Y5Se5S2 (#12)
functional: r2SCAN+rVV10
electric field gradient V_zz at S: -1.68 ×10²¹ V/m²
asymmetry parameter of the electric field gradient at S: 0.39
abs(C_Q) for S: 2.82 MHz
max. NQR freq. (S): 1.44 MHz

MnPd12Sn3 (#123)
functional: DFT-r2SCAN
saturation magnetization: 0.23 T
Fermi-level spin polarization: -9 %

CaPd2Zn3 (#63)
functional: DFT-r2SCAN
PDOS(E_F) of calcium 3d orbitals per eV per atom of Ca: 0.44
PDOS(E_F) of palladium 4d orbitals per eV per atom of Pd: 0.14
PDOS(E_F) of zinc 3d orbitals per eV per atom of Zn: 0.007

Y2Cu2Se (R-3m)
functional: DFT-r2SCAN
bare plasma frequency ω_pl: 3.83 eV
Fermi-surface rms average of v_F: 4.77 ×10⁵ m/s
resistivity–mean free path product (ρλ): 16.9 ×10⁻¹⁶ Ω m²
lowest Drude plasma frequency: 2.78 eV
ω_p,max: 4.25 eV
product of bulk resistivity and mean free path (ρ_0λ) along the optimal axis: 13.7 ×10⁻¹⁶ Ω m²

Sr3Rh2O7 (#68)
functional: DFT-r2SCAN
magnetic moment per atom: 0.17 Bohr magnetons per atom

Mg2In2Bi (#2)
functional: r2SCAN+rVV10
average volume of magnesium atoms by Bader partitioning: 9.3 Å3
average volume of indium atoms by Bader partitioning: 32.1 Å3
average volume of bismuth atoms by Bader partitioning: 41.7 Å3

Ti2CAs (#194)
functional: DFT-r2SCAN
real relative permittivity (n² − k²) at 633 nm: 3.8
ε″(633 nm): 17

Ag3PO4 (R3c)
functional: DFT-HSE06
calculated lowest direct bandgap: 2.18 eV
calculated E_g (with SOC): 2.01 eV

Li2BaAsP (#107)
functional: DFT-r2SCAN
energy above the convex hull: 8 meV/atom
cohesive energy E_c: 3.29 eV/atom
density: 4.06 g/cm^3

Ni2Cu (#71)
functional: DFT-r2SCAN
PDOS(E_F) of nickel 3d orbitals per eV per atom of Ni: 1.48
PDOS(E_F) of copper 3d orbitals per eV per atom of Cu: 0.21

KCoF4 (#63)
functional: r2SCAN+U
spacing of the two lowest conduction bands in the spin channel of the CBM: 0.00 eV
effective mass (holes): 4.9 m0
valence-band density-of-states effective mass: 8.2 m0
N_v at 300 K: 5.9e+20 per cm³
valence-band separation E_v1 − E_v2 within the VBM spin channel: 0.00 eV

NbVRu2Sb2 (#6)
functional: DFT-r2SCAN
hole effective mass at 4° from the c* axis: 0.70 m0
effective mass of holes at 4° to the a-axis: 0.76 m0
b-axis hole mass m_h,b: 0.82 m0

CoNi4Pd3 (#139)
functional: DFT-r2SCAN
3d orbital population per Co atom (occupied states): 7.6
occupied Co 3d band centre relative to E_F: -3.05 eV
3d orbital population per Ni atom (occupied states): 8.8
occupied Ni 3d band centre relative to E_F: -2.08 eV
4d orbital population per Pd atom (occupied states): 9.3
occupied Pd 4d band centre relative to E_F: -3.43 eV

Rb2Cr2TiSe6 (C2/m)
functional: DFT-HSE06
calculated lowest direct bandgap: 1.38 eV

Fe2CuAl (#139)
functional: DFT-r2SCAN
saturation magnetization: 1.20 T
Fermi-level spin polarization: -23 %
experiment: Fe2CuAl (F-43m): saturation moment per atom 0.825 μB (polycrystal, 5 K, SQUID magnetometry at 5 T)

SeS2 (#5)
functional: r2SCAN+rVV10
bulk modulus divided by modulus of rigidity: 2.22
longitudinal sound velocity: 2.99 km s⁻¹
transverse sound velocity: 1.59 km s⁻¹
mean acoustic wave velocity: 1.77 km s⁻¹
T_Debye: 176 K
minimum phonon thermal conductivity: 0.38 W m-1 K-1

C8H16N2O8S2 (#2)
functional: r2SCAN+rVV10
electric field gradient V_zz at N: 2.54 ×10²¹ V/m²
asymmetry parameter of the electric field gradient at N: 0.37
abs(C_Q) for N: 1.25 MHz
max. NQR freq. (N): 1.06 MHz
electric field gradient V_zz at S: -23.9 ×10²¹ V/m²
asymmetry parameter of the electric field gradient at S: 0.70

SrCuZn2 (#166)
functional: DFT-r2SCAN
hyperbolic bandwidth: 0.00 eV
average interband dielectric loss factor ε″ over the 800–2500 nm band: 18

TmBi2O4Cl (#123)
functional: r2SCAN shifted to the HSE06 gap
remark: 4f levels left out
calculated offset of the absorption onset above the band gap: 0.47 eV
lowest photon energy with direct absorption coefficient α_dir ≥ 10 μm⁻¹: 4.62 eV
optical absorption coefficient for vertical transitions at a wavelength of 589 nm: 0.00 per μm
theoretical maximum power conversion efficiency of a 0.5 μm thick solar cell from direct absorption: 4.3 %

BaInSn6 (#38)
functional: DFT-r2SCAN
abs(C_Q) for In: 82.9 MHz
max. NQR freq. (In): 13.3 MHz

NiPt3Cu2 (#123)
functional: DFT-r2SCAN
E_form: -0.15 eV/atom

Cd(XeF2)(BF4)2 (P21/c)
functional: r2SCAN+rVV10
average Cd Bader charge: 1.62 e
average B Bader charge: 2.52 e
average Xe Bader charge: 1.27 e
average F Bader charge: -0.79 e

RbNaPbF6 (#149)
functional: DFT-r2SCAN
electric field gradient V_zz at Rb: -1.62 ×10²¹ V/m²
asymmetry parameter of the electric field gradient at Rb: 0.00
abs(C_Q) for Rb: 5.22 MHz
max. NQR freq. (Rb): 2.61 MHz
electric field gradient V_zz at Na: 0.42 ×10²¹ V/m²
asymmetry parameter of the electric field gradient at Na: 0.00

Rh5Zn2SiB2 (#127)
functional: DFT-r2SCAN
bulk modulus B_0: 239 GPa

Hf2Ir2Au (#127)
functional: DFT-r2SCAN
average volume of hafnium atoms by Bader partitioning: 12.4 Å3
average volume of iridium atoms by Bader partitioning: 21.6 Å3
average volume of gold atoms by Bader partitioning: 22.1 Å3

MgIrSn (#62)
functional: DFT-r2SCAN
(ρλ)_max (worst transport axis): 41.8 ×10⁻¹⁶ Ω m²

Fe2PtCu (#139)
functional: DFT-r2SCAN
(ρλ)_max (worst transport axis): 8.97 ×10⁻¹⁶ Ω m²
transport spin polarisation: 47 %

La2SeF4 (#136)
functional: DFT-r2SCAN
shear modulus G: 36.8 GPa
Young's modulus E: 97.7 GPa
Poisson coefficient: 0.33
density: 6.16 g/cm^3
inverse volume compressibility: 94.5 GPa
universal anisotropy factor A_U: 1.8

Hf6CoPt2 (#38)
functional: DFT-r2SCAN
interband imaginary permittivity ε″ at 0.5 eV: 102
interband imaginary permittivity ε″ at 0.75 eV: 64
interband imaginary permittivity ε″ at 1 eV: 47
interband imaginary permittivity ε″ at 1.25 eV: 33
interband imaginary permittivity ε″ at 1.5 eV: 24
interband imaginary permittivity ε″ at 2 eV: 18

Ag5Br4F (R3m)
functional: r2SCAN+rVV10
average Ag Bader charge: 0.52 e
average Br Bader charge: -0.47 e
average F Bader charge: -0.73 e

Y2FeB10 (#55)
functional: DFT-r2SCAN
magnetic moment per atom: 0.00 Bohr magnetons per atom

Bi3Te4 (#166)
functional: r2SCAN+rVV10
6s orbital population per Bi atom (occupied states): 2.0
occupied Bi 6s band centre relative to E_F: -11.59 eV
6p orbital population per Bi atom (occupied states): 2.7
5s orbital population per Te atom (occupied states): 1.9
occupied Te 5s band centre relative to E_F: -11.69 eV
5p orbital population per Te atom (occupied states): 4.3